First-principles data

Calculations on Sn3NO4F3 [R3] (at 5 GPa) with PBEsol yield a volume per atom of 14.3 A^3/atom.
Calculations on zinc-blende CdS [F-43m] (+2% biaxial strain in the (111) plane) with SCAN yield a calculated E_gap of 1.28 eV. In the lab, unstrained CdS (sphalerite, F-43m) shows a band gap of 2.4 eV.
With HSE06+D3(BJ), we obtain for PtS₃SeTa [P3m1] a lowest optical phonon frequency at Γ (imaginary shown as negative) of 23.51 cm⁻¹.
Calculations on Li₂MnSe₄Sn [I4̄] with PBEsol yield a Debye temperature from elastic constants of 189.2 K.
Calculations on Al₂InN₃ [Imm2] (+1.2% equibiaxial strain in (001)) with revPBE0 yield a calculated E_gap of 3.67 eV.
Calculations on IrPt₂ [P3̄m1] with BEEF-vdW (remark: without LO-TO splitting) yield a highest optical phonon frequency at Γ of 161 cm⁻¹.
With r2SCAN, we obtain for Hg₂Pb₄SSe₄Te [Cm] (constrained to the Cd₄Hg₂Se₄TeS lattice) a mean nearest-neighbor separation of 2.850 Å and an average of the 4 shortest interatomic distances from the Pb site of 3.021 Å.
Calculations on BaO₆Ru₂ [P3̄1m] (constrained to the CaRu₂O₆ lattice) with MGGAC yield a N(E) within ~0.2 eV of EF of 0.560 states/eV per atom.
With r2SCAN, we obtain for FeCo2Ga3 [P4/mmm] (remark: doubtful: it relaxed to a cell whose proportions differ from the given one's by over 8%) a volume per atom of 12.0 A^3/atom.
With SevenNet-0 (machine-learned potential), we obtain for CoO₆Pt₃ [Cmmm] (remark: not the ground state) a lowest optical phonon frequency at Γ (imaginary shown as negative) of 71.07 cm⁻¹.
Calculations on Cs₄Cu₄SeTe₃ [Cm] (-1.5% uniaxial strain parallel to [100]) with r2SCAN yield a maximum distance from Se to its first-shell neighbors of 2.270 Å and a mean strain normal to the load axis of 0.443 %.
With HSE06, we obtain for Al₂NbRh₄Ti [Pmm2] (remark: doubtful: it includes the strain energy of another functional's geometry) a formation enthalpy of -0.79 eV per atom.
Calculations on MgYCuP2 [P3m1] with TASK yield a hole effective mass (harmonic mean over directions) of 0.308 m_0.
Calculations on Ge₂SbScSe₅ [Cm] with PBEsol yield a volume per atom of 24.1 A^3/atom.
With HSE06, we obtain for TiSi2-type Al₂Ru (biaxially strained by +1% in the (100) plane, cell otherwise fixed) a calculated E_gap of 0.53 eV. In the lab, unstrained Al2Ru (Fddd) shows a band gap of 0.3 eV (polycrystal, 95% dense, Arrhenius fit of resistivity above 500 K).
With HSE06, we obtain for BiLiRb₂ [Cmcm] a calculated direct band gap of 0.993 eV.